Computed values

tetragonal SnBeAg2S4 in No. 121 / HSE / calculated minimum direct band gap: 1.46 eV / calculated band gap including spin-orbit coupling: 1.46 eV
monoclinic BaO2H2 in No. 14 / HSE / calculated minimum direct band gap: 6.44 eV
orthorhombic SrO2 in No. 62 / HSE / calculated minimum direct band gap: 4.60 eV
orthorhombic CuGeAsSe in No. 31 / HSE / calculated minimum direct band gap: 0.09 eV / calculated band gap including spin-orbit coupling: 0.00 eV / mass per unit volume: 5.49 g/cm3 / formation energy ΔEcp relative to the most competing phases: 9 meV/atom
trigonal SrSi4O9 in No. 150 / HSE / calculated minimum direct band gap: 6.63 eV / calculated band gap including spin-orbit coupling: 6.63 eV / mass per unit volume: 3.62 g/cm3 / formation energy ΔEcp relative to the most competing phases: 70 meV/atom
trigonal Ta2Sr4O9 in No. 165 / HSE / calculated minimum direct band gap: 5.79 eV
Ag2GeS3 in Cmc21 / HSE / calculated minimum direct band gap: 1.83 eV; vs lab value: smallest direct gap 2.13 eV (powder, UV-vis diffuse reflectance)
trigonal AlGeTe3 in No. 162 / HSE06+D3 / calculated minimum direct band gap: 1.55 eV / mass per unit volume: 5.78 g/cm3 / formation energy ΔEcp relative to the most competing phases: -18 meV/atom
chalcopyrite SnBeP2 / HSE / calculated minimum direct band gap: 1.76 eV
tetragonal GaCuGeTe4 in No. 82 / HSE / calculated minimum direct band gap: 1.23 eV
monoclinic GeSi2O6 in No. 5 / HSE / calculated minimum direct band gap: 6.98 eV / calculated band gap including spin-orbit coupling: 6.81 eV
rhombohedral SnGd2I2 in No. 166 / HSE / calculated minimum direct band gap: 0.75 eV
β-MoFeO4 / r2SCAN+U / calculated minimum direct band gap: 1.80 eV / calculated band gap including spin-orbit coupling: 1.79 eV
Ruddlesden–Popper Sn2Ba3O7 / r2SCANh / calculated minimum direct band gap: 3.88 eV / mass per unit volume: 6.87 g/cm3 / formation energy ΔEcp relative to the most competing phases: -1 meV/atom
orthorhombic Ga4Bi2O9 in No. 55 / HSE / calculated minimum direct band gap: 4.39 eV / calculated band gap including spin-orbit coupling: 4.17 eV / mass per unit volume: 7.10 g/cm3 / formation energy ΔEcp relative to the most competing phases: -22 meV/atom; vs lab value: band gap 2.75 eV (powder)
Cu2HgSiTe3S in Cm / HSE / calculated minimum direct band gap: 0.95 eV / mass per unit volume: 6.17 g/cm3 / formation energy ΔEcp relative to the most competing phases: 44 meV/atom
ullmannite-type IrSbSe / HSE / calculated minimum direct band gap: 2.07 eV
wurtzite-derived Mg2SbN3 / HSE / calculated minimum direct band gap: 2.70 eV
orthorhombic In2Sr2O5 in No. 57 / HSE / calculated minimum direct band gap: 3.18 eV / calculated band gap including spin-orbit coupling: 3.18 eV / mass per unit volume: 5.76 g/cm3 / formation energy ΔEcp relative to the most competing phases: 80 meV/atom
HgGa2Se2 in R-3m / r2SCAN+D4 / calculated minimum direct band gap: 1.57 eV
tetragonal PrKTe4 in No. 125 / r²SCAN (remark: 4f levels left out) / calculated minimum direct band gap: 1.30 eV
CaSc2O4 in Pnma / HSE / calculated minimum direct band gap: 5.25 eV / mass per unit volume: 3.92 g/cm3 / formation energy ΔEcp relative to the most competing phases: -7 meV/atom; vs lab value: density 3.89 g/cm³
orthorhombic ordered Mg0.5Cd0.5Se in No. 33 / HSE / calculated minimum direct band gap: 2.60 eV
LuAG (Al5Lu3O12) / r2SCAN0 / calculated minimum direct band gap: 7.77 eV / mass per unit volume: 6.81 g/cm3 / formation energy ΔEcp relative to the most competing phases: -19 meV/atom; vs lab value: optical gap 7.5 eV (garnet, Ce3+-activated phosphor host), density 6.7 g/cm³ (garnet, synthetic, specific gravity)
CuGaO3 in C2/m / r2SCAN+U / calculated minimum direct band gap: 0.73 eV
CsHgI3 in Pmma / HSE / calculated minimum direct band gap: 2.54 eV
tetragonal Zn2CdCa2S5 in No. 119 / HSE / calculated minimum direct band gap: 3.09 eV
orthorhombic ScCuSrTe3 in No. 63 / HSE / calculated minimum direct band gap: 1.24 eV
hexagonal Y6Ca2BaO12 in No. 174 / PBE0 / calculated minimum direct band gap: 5.31 eV / mass per unit volume: 5.16 g/cm3 / formation energy ΔEcp relative to the most competing phases: 44 meV/atom
tetragonal BeMgGe2As4 in No. 121 / HSE / calculated minimum direct band gap: 0.55 eV / calculated band gap including spin-orbit coupling: 0.33 eV / mass per unit volume: 4.50 g/cm3 / formation energy ΔEcp relative to the most competing phases: 57 meV/atom
AlBN2 in Pmc21 / HSE / calculated minimum direct band gap: 6.09 eV / mass per unit volume: 3.43 g/cm3 / formation energy ΔEcp relative to the most competing phases: 291 meV/atom
margarosanite (PbCa2Si3O9) / r²SCAN / calculated minimum direct band gap: 4.95 eV